First-principles data

In3Al2As4Sb (R3m)
functional: PBEsol
remark: doubtful: the gap is so narrow that the bands may be crossed or inverted
theoretical minimum vertical band gap: 0.043 eV

Ba2MgF6 (I4/mmm), under +2.25% shear between [001] and [100]
functional: HSE06
theoretical minimum vertical band gap: 9.121 eV
energy difference ΔE with respect to the unstrained lattice: 0.829 meV per atom
shear stress: 0.770 GPa

CAtN (R3m), cell parameters taken from CIN
functional: HISS+SOC
theoretical minimum vertical band gap: 4.675 eV
directional harmonic mean hole mass ⟨1/mh*⟩⁻¹: 0.781 m0

MgTa2O6 (C2/m)
functional: HSE06
theoretical minimum vertical band gap: 6.050 eV
median energy of optical excitations: 10.41 eV
experiment: MgTa2O6 (P42/mnm): band gap 4.28 eV (absorption edge in optical transmission)

rock-salt aluminum nitride, uniaxial [001] strain of +0.75%
functional: r²SCANh
theoretical minimum vertical band gap: 7.312 eV
experiment: AlN (F-43m): smallest direct gap 5.93 eV (film, spectroscopic ellipsometry)

TlVF8 (Amm2), uniaxial [001] strain of -1%
functional: evGW0@r²SCAN
theoretical minimum vertical band gap: 5.651 eV

Zn2AlPN4 (I-4)
functional: r2SCAN
theoretical minimum vertical band gap: 4.031 eV

Rb2Ag2SnSe4 (C222)
functional: PBE0
theoretical minimum vertical band gap: 2.445 eV
median energy of optical excitations: 7.029 eV

SrMgO4 (C2)
functional: HSE06
theoretical minimum vertical band gap: 5.399 eV

C3H9ClSn (P21/m)
functional: PBE0
theoretical minimum vertical band gap: 6.790 eV

Al3B5P5As3 (P3m1)
functional: r2SCAN
remark: doubtful: the gap is so narrow that the bands may be crossed or inverted
theoretical minimum vertical band gap: 0.569 eV

C3HClTe3 (P21/c), at 4 GPa
functional: HSE06+D3(BJ)
theoretical minimum vertical band gap: 1.357 eV